DFT results

crystal	symmetry	case	measured	functional	remark	result
rhombohedral MnSe	R-3m	-1.5% biaxial strain in the (0001) plane	-	DFT (PBEsol)	-	largest spin moment on one atom 4.043 μB
rhombohedral Sc2BiTiO6	R3	-	-	DFT (PBE)	-	largest spin moment on one atom 0.155 μB
MnNbF7	P21/m	-	-	r2SCAN meta-GGA	-	largest spin moment on one atom 4.640 μB
triclinic V3Ca5O12	P-1	-	-	r2SCAN meta-GGA	-	largest spin moment on one atom 0.920 μB
BaMnSb2	I4/mmm	-	ordered moment 3.95 μB (for Mn, at 4 K, by neutron diffraction, on a single crystal)	DFT (PBEsol)	-	largest spin moment on one atom 3.645 μB
orthorhombic InCo4SrO7	Cmc21	-	-	r2SCAN meta-GGA	-	largest spin moment on one atom 2.790 μB
cubic NiScSb	F-43m	on the lattice of ScPtSb	-	DFT (PBE)	-	largest spin moment on one atom 0.000 μB
rhombohedral Co17Lu2B3	R-3m	-	-	DFT (PBE)	-	largest spin moment on one atom 1.680 μB
tetragonal NbFeBa2O6	I4/mmm	-	-	DFT (PBEsol)	-	largest spin moment on one atom 3.905 μB; energy relative to the P4/mmm order with 33% unlike pairs -7.526 meV/atom
tetragonal FeF2	P42/mnm	-	ordered moment 4.05 μB (rutile, powder, for Fe, neutron diffraction)	PW91	-	largest spin moment on one atom 3.444 μB
rhombohedral Mn3AsO7	R3m	-	-	r2SCAN meta-GGA	-	largest spin moment on one atom 3.830 μB
AgCrTe2	R3m	-	-	DFT (PBE)	-	largest spin moment on one atom 3.040 μB
HfVO4	P21	-	-	DFT (PBE)	-	largest spin moment on one atom 0.993 μB
MnPS3	-	sheet	-	DFT-LDA	not the ground state	largest spin moment on one atom 4.276 μB
La2FeAlO6	P4/mmm	-	-	SCAN	doubtful	largest spin moment on one atom 2.318 μB
trigonal VHfGeO6	P3m1	at 10 GPa	-	HSE06 hybrid DFT	-	largest spin moment on one atom 1.131 μB
NaLiMn2O4	P2	-	-	r2SCAN meta-GGA	-	largest spin moment on one atom 3.564 μB
monoclinic FeNaO2	C2/m	+2.4% biaxial strain in the (100) plane	unstrained FeNaO2 (β, Pna21): ordered moment 4.2 μB (for Fe, 290 K)	AM05	-	largest spin moment on one atom 3.822 μB
tetragonal Fe5HgO8	I-4m2	-	-	PBE+U	-	largest spin moment on one atom 4.290 μB
trigonal CoBaO2	P3121	-	-	r2SCAN meta-GGA	-	largest spin moment on one atom 2.440 μB
rhombohedral Mn3NiCaO8	R-3m	-	-	r2SCAN meta-GGA	-	largest spin moment on one atom 2.960 μB
rhombohedral Ni6Ti2LiO13	R-3	-	-	PBE+U	-	largest spin moment on one atom 1.510 μB
Na3PdNiO4	Cmcm	-	-	r2SCAN meta-GGA	-	largest spin moment on one atom 0.610 μB
Mn2Ni2Ir2O9	P-3c1	-	-	PBE+U	-	largest spin moment on one atom 4.260 μB
orthorhombic Sr2SbCoO5	Ima2	-	-	PBE+U	-	largest spin moment on one atom 2.620 μB
rhombohedral FeBi2LaO6	R3	-	-	LDA+U	-	largest spin moment on one atom 4.137 μB
monoclinic MnSbSe2I	C2/m	spins alternating (001) planes	-	r2SCAN meta-GGA	-	largest spin moment on one atom 4.424 μB; energy relative to the ferromagnetic start -18.05 meV per Mn atom
Na3Li2CoO4	Pmn21	-	-	PBE+U	-	largest spin moment on one atom 2.950 μB
rhombohedral V3NiKO9	R3	-	-	PBE+U	-	largest spin moment on one atom 1.790 μB
rhombohedral CoMnC2O6	R-3	-	-	DFT (PBE)	-	largest spin moment on one atom 4.475 μB
Ni2ReO6	P42/mnm	-	-	r2SCAN meta-GGA	-	largest spin moment on one atom 1.370 μB
orthorhombic Co4CaSrO8	Imm2	-	-	PBE+U	-	largest spin moment on one atom 2.850 μB